Computed values

formula & space group & system & functional & remark & result & experimental value \\
\hline
InGaAlN3 & Cm & +0.8% biaxial strain in the (010) plane & PBEsol on HSE06 bands + spin-orbit coupling & - & direction-averaged μ$_{e}$ at room temperature 1043 cm²/Vs; electron mobility at room temperature averaged over directions in the strained plane 1059 cm²/Vs; μ$_{e}$ at room temperature (⊥ strained plane) 1010 cm²/Vs; directionally averaged hole mobility at room temperature 39.88 cm²/Vs; mean in-plane hole mobility at room temperature (plane of strain) 10.24 cm²/Vs; p-type carrier mobility at room temperature, perpendicular to the plane of applied strain 99.15 cm²/Vs & - \\
SnGeSSe & R3m & (0001) plane strained biaxially by +1.5% & PBEsol on HSE06 bands + spin-orbit coupling & - & direction-averaged μ$_{e}$ at room temperature 264.7 cm²/Vs; electron mobility at room temperature averaged over directions in the strained plane 242.8 cm²/Vs; μ$_{e}$ at room temperature (⊥ strained plane) 308.5 cm²/Vs; directionally averaged hole mobility at room temperature 355.3 cm²/Vs; mean in-plane hole mobility at room temperature (plane of strain) 292.4 cm²/Vs; p-type carrier mobility at room temperature, perpendicular to the plane of applied strain 481.2 cm²/Vs & - \\
Li2NaAuO & P4/mmm & - & PBEsol on HSE06 bands + spin-orbit coupling & - & direction-averaged μ$_{e}$ at room temperature 161.0 cm²/Vs; 300 K electron mobility parallel to the basal plane 137.5 cm²/Vs; electron mobility (∥ c, 300 K) 207.9 cm²/Vs; directionally averaged hole mobility at room temperature 274.3 cm²/Vs; hole mobility in the ab plane at room temperature 308.8 cm²/Vs; μ$_{h}$ along c at room temperature 205.2 cm²/Vs & - \\
antifluorite Ca$_{2}$Si & - & +4.5% axial strain in the [001] direction & PBEsol on HSE06 bands + spin-orbit coupling & - & direction-averaged μ$_{e}$ at room temperature 182.3 cm²/Vs; electron mobility along the stress direction at room temperature 141.6 cm²/Vs; average μ$_{e}$ perpendicular to the stress direction at room temperature 202.7 cm²/Vs & - \\
GeSi$_{7}$ & Pmm2 & +2% axial strain in the [001] direction & PBEsol on HSE06 bands + spin-orbit coupling & doubtful & direction-averaged μ$_{e}$ at room temperature 705.9 cm²/Vs; electron mobility along the stress direction at room temperature 1068 cm²/Vs; average μ$_{e}$ perpendicular to the stress direction at room temperature 525.0 cm²/Vs; directionally averaged hole mobility at room temperature 1721 cm²/Vs; μ$_{h}$ along the stress axis at room temperature 1649 cm²/Vs; average μ$_{h}$ normal to the stress axis at room temperature 1757 cm²/Vs & - \\
ZnGeN$_{2}$ & R-3m & (10-10) plane strained biaxially by +1% & PBEsol on HSE06 bands + spin-orbit coupling & doubtful & direction-averaged μ$_{e}$ at room temperature 191.9 cm²/Vs; electron mobility at room temperature averaged over directions in the strained plane 203.7 cm²/Vs; μ$_{e}$ at room temperature (⊥ strained plane) 168.4 cm²/Vs & ZnGeN2 (alloy, P63mc): electron mobility = 17 cm²/(V s) (film, 295 K, Hall mobility, Hall effect) \\
BSe & P-3m1 & - & PBEsol on HSE06 bands + spin-orbit coupling & - & direction-averaged μ$_{e}$ at room temperature 423.9 cm²/Vs; 300 K electron mobility parallel to the basal plane 458.0 cm²/Vs; electron mobility (∥ c, 300 K) 355.9 cm²/Vs; μ$_{h}$ along c at room temperature 470.6 cm²/Vs & - \\
ZrS$_{2}$ & R-3m & at 1 gigapascals & PBEsol on HSE06 bands + spin-orbit coupling & - & direction-averaged μ$_{e}$ at room temperature 64.58 cm²/Vs; 300 K electron mobility parallel to the basal plane 72.46 cm²/Vs; electron mobility (∥ c, 300 K) 48.81 cm²/Vs; directionally averaged hole mobility at room temperature 28.29 cm²/Vs; hole mobility in the ab plane at room temperature 12.58 cm²/Vs; μ$_{h}$ along c at room temperature 59.70 cm²/Vs & ZrS2 (C6 (CdI2 type), P-3m1): electron mobility = 4.3 cm²/(V s) (single crystal, 1.1e+18 carriers per cm³, in the basal plane, 298 K, Hall mobility, n-type) \\
MgZnO2 & P3m1 & +2% biaxial strain in the (0001) plane & PBEsol on HSE06 bands + spin-orbit coupling & - & direction-averaged μ$_{e}$ at room temperature 152.4 cm²/Vs; electron mobility at room temperature averaged over directions in the strained plane 180.6 cm²/Vs; μ$_{e}$ at room temperature (⊥ strained plane) 96.06 cm²/Vs & - \\
K2Mg2PAs & P4mm & - & PBEsol on HSE06 bands + spin-orbit coupling & - & direction-averaged μ$_{e}$ at room temperature 269.6 cm²/Vs; 300 K electron mobility parallel to the basal plane 290.9 cm²/Vs; electron mobility (∥ c, 300 K) 227.2 cm²/Vs; hole mobility in the ab plane at room temperature 22.47 cm²/Vs; μ$_{h}$ along c at room temperature 1.595 cm²/Vs & - \\
In2O3 & R3m & - & PBEsol on HSE06 bands + spin-orbit coupling & - & direction-averaged μ$_{e}$ at room temperature 255.9 cm²/Vs; 300 K electron mobility parallel to the basal plane 280.0 cm²/Vs; electron mobility (∥ c, 300 K) 207.7 cm²/Vs & In2O3 (Ia-3): electron mobility = 160 cm²/(V s) (293 K), electron mobility = 160 cm²/(V s) (single crystal, 295 K, Hall effect); In2O3 (bixbyite, Ia-3): electron mobility = 110 cm²/(V s) (single crystal, 298 K, Hall mobility, n-type, gas-phase grown, maximum observed) \\
3R-MoTe2 & R3m & at 6 GPa & PBEsol on HSE06 bands + spin-orbit coupling & doubtful & direction-averaged μ$_{e}$ at room temperature 237.3 cm²/Vs; 300 K electron mobility parallel to the basal plane 200.0 cm²/Vs; electron mobility (∥ c, 300 K) 312.0 cm²/Vs & - \\
Al$_{2}$BP$_{3}$ & P3m1 & (0001) plane strained biaxially by -1.5% & PBEsol on HSE06 bands + spin-orbit coupling & - & direction-averaged μ$_{e}$ at room temperature 474.7 cm²/Vs; electron mobility at room temperature averaged over directions in the strained plane 389.0 cm²/Vs; μ$_{e}$ at room temperature (⊥ strained plane) 646.0 cm²/Vs; directionally averaged hole mobility at room temperature 193.4 cm²/Vs; mean in-plane hole mobility at room temperature (plane of strain) 260.7 cm²/Vs; p-type carrier mobility at room temperature, perpendicular to the plane of applied strain 58.88 cm²/Vs & - \\
Al3PAs2 & P3m1 & +2.4% biaxial strain in the (0001) plane & PBEsol on HSE06 bands + spin-orbit coupling & - & direction-averaged μ$_{e}$ at room temperature 390.9 cm²/Vs; electron mobility at room temperature averaged over directions in the strained plane 439.9 cm²/Vs; μ$_{e}$ at room temperature (⊥ strained plane) 292.8 cm²/Vs; directionally averaged hole mobility at room temperature 281.5 cm²/Vs; mean in-plane hole mobility at room temperature (plane of strain) 132.3 cm²/Vs; p-type carrier mobility at room temperature, perpendicular to the plane of applied strain 579.8 cm²/Vs & - \\
HfZrN$_{2}$O & I4mm & - & PBEsol on HSE06 bands + spin-orbit coupling & - & direction-averaged μ$_{e}$ at room temperature 183.3 cm²/Vs; 300 K electron mobility parallel to the basal plane 273.9 cm²/Vs; electron mobility (∥ c, 300 K) 2.103 cm²/Vs; electron mobility along the stress direction at room temperature 273.9 cm²/Vs; average μ$_{e}$ perpendicular to the stress direction at room temperature 138.0 cm²/Vs; directionally averaged hole mobility at room temperature 73.69 cm²/Vs & - \\
GeS & P3m1 & (0001) plane strained biaxially by +1% & PBEsol on HSE06 bands + spin-orbit coupling & - & direction-averaged μ$_{e}$ at room temperature 88.44 cm²/Vs; electron mobility at room temperature averaged over directions in the strained plane 99.28 cm²/Vs & - \\